Crystal & Space group & Functional & Cell volume per atom [A^3/atom] & observed \\
\hline
GaAlAs₂ & P3m1 & SevenNet-0 (machine-learned potential) & 23.7 & - \\
CaLaCd2 & Fm-3m & DFT (PBEsol) & 27.8 & - \\
InGaSb2 & I-42d & DFT (PBEsol) & 31.5 & - \\
In₄N₃Cl₃ & Cm & PET-OMat-S (machine-learned potential) & 22.0 & - \\
β-HgS & F-43m & PET-OMat-S (machine-learned potential) & 27.0 & volume 25.05 Å³/atom (diffraction) \\
CdZnSe₂ & R3m & DFT (PBE) & 26.6 & - \\
HfTiSi₂ & P2₁/m & PET-OMAD-S (machine-learned potential) & 15.7 & - \\
chalcopyrite magnesium silicon nitride & - & DFT (PBE) & 10.8 & - \\
SnGe₃ & P3m1 & PET-MAD-S 1.6 (machine-learned potential) & 26.1 & - \\
InGaScAl₃N₆ & Cm & DFT (PBEsol) & 11.9 & - \\
Ba₂TiSnO₆ & P4/mmm & rigid-ion Morse (force field) & 13.4 & - \\
Ga4P2SbAs & I-4 & DFT (PBEsol) & 22.6 & - \\
WMo₂S₃Se₃ & Cm & PET-OMat-S+D3(BJ) (machine-learned potential) & 18.7 & - \\
hcp elemental silver & P6₃/mmc & PET-MAD-S 1.6 (machine-learned potential) & 17.5 & volume 17.81 Å³/atom (diffraction) \\
InGaAlN₃ & P3m1 & PET-OMAD-S (machine-learned potential) & 12.4 & - \\
HfZr4N5 & Immm & RPBE & 12.3 & - \\
Nb2W2S7Se & Pm & PBE+D3(BJ) & 18.3 & - \\
niobium diboride & Cmmm & DFT (PBEsol) & 9.1 & - \\
Sn3C2Ge & P3m1 & DFT (PBE) & 20.5 & - \\
Ir₂Al₉ & P2₁/c & DFT (PBE) & 16.4 & volume 16.23 Å³/atom (diffraction) \\
shcherbinaite (vanadium(V) oxide) & - & r2SCAN+rVV10 & 12.3 & volume 12.80 Å³/atom (292 K, diffraction) \\
Ta₄NbMo₃C₆ & Pm & DFT (PBEsol) & 11.7 & - \\
MgZn2O3 & Cmc21 & DFT (r2SCAN) & 11.8 & - \\
MoWO5 & Pm & DFT (PBEsol) & 13.1 & - \\
Mn₂FeCoNi₁₂ & I4/mmm & DFT (PBEsol) & 10.7 & - \\
Ag₂Mg₃Zn & P6₃/mmc & DFT (PBEsol) & 18.6 & - \\
MgCdZn2O4 & Amm2 & SevenNet-l3i5 (machine-learned potential) & 14.1 & - \\
SnCSi₆ & Pm & MACE-MPA-0 (machine-learned potential) & 18.7 & - \\
Li₄H₃O₃Cl & P2₁/m & DFT (PBEsol) & 10.9 & - \\
Hg₂ZnTe₃ & Cc & Stillinger-Weber (force field) & 31.8 & - \\
MoSSe & Pnma & rVV10 & 20.1 & - \\
HfZrS₂Te₂ & Pm & PBE+D3(BJ) & 25.2 & - \\